Calculated properties

monoclinic Y₂ThRu₆ (C2/c, #15) by GGA-PBEsol -> bulk modulus 186 GPa
Cu4CoTa3O12 (R3) by r2SCAN+U -> bulk modulus 192 GPa
tetragonal CaRuSi₃ (I4mm, #107) by r²SCAN -> bulk modulus 111 GPa
ZnCN2 (R-3m) by r2SCAN+rVV10 -> bulk modulus 129 GPa
Sc3Ir4In (Im-3m) by r²SCAN -> bulk modulus 188 GPa
rhombohedral Be₁₀O₇N₂ (R3m, #160) by r²SCAN -> bulk modulus 222 GPa
hexagonal Cr₄CN₃ (P6̄m2, #187) by r²SCAN -> bulk modulus 321 GPa
tetragonal Hf₃CuSi₃As₃ (P4/nmm, #129) by r²SCAN -> bulk modulus 134 GPa
Ti3Po2O10 (C2/c) by r²SCAN -> bulk modulus 144 GPa
hexagonal LiCaTa₂O₄F (P6̄c2, #188) by r²SCAN -> bulk modulus 130 GPa
Cu2MgIn2S5 (Cm) by r²SCAN -> bulk modulus 70 GPa
Cu3TaTe4 (P-43m) by r²SCAN -> bulk modulus 34 GPa
tetragonal Ga₄SnSb₃ (I4̄2m, #121) by r²SCAN -> bulk modulus 50 GPa
tetragonal MgHgCd₂Se₄ (I4̄2m, #121) by r2SCAN+rVV10 -> bulk modulus 53 GPa
DySBr (Pmmn) by r2SCAN+rVV10 -> bulk modulus 27 GPa
hexagonal distrontium iridium tetroxide (Sr₂IrO₄) (P6̄2m, #189) by r²SCAN -> bulk modulus 131 GPa [measured: Sr2IrO4 (I41/acd): bulk modulus = 162 GPa (20 K, synchrotron powder XRD in a diamond anvil cell with helium)]
HfTe3 (P21/m) by r2SCAN+rVV10 -> bulk modulus 36 GPa [measured: bulk modulus = 45.3 GPa (295 K, high-pressure synchrotron powder diffraction)]
orthorhombic GaAlSi₂As₂ (Pmn2₁, #31) by r2SCAN+rVV10 -> bulk modulus 82 GPa
tetragonal Y₂BiTe₂ (P4/nmm, #129) by r2SCAN+rVV10 -> bulk modulus 52 GPa
NaLiV2Mo2O12 (R3) by r2SCAN+rVV10 -> bulk modulus 84 GPa
hexagonal SrAs (P6̄2m, #189) by r²SCAN -> bulk modulus 43 GPa
orthorhombic scandium oxybromide (ScOBr) (Pmmn, #59) by r2SCAN+rVV10 -> bulk modulus 39 GPa
rhombohedral nickel sesquioxide (Ni₂O₃) (R3̄c, #167) by r²SCAN -> bulk modulus 235 GPa
orthorhombic Be₃SiAs₂Te₂ (Pmma, #51) by r2SCAN+rVV10 -> bulk modulus 72 GPa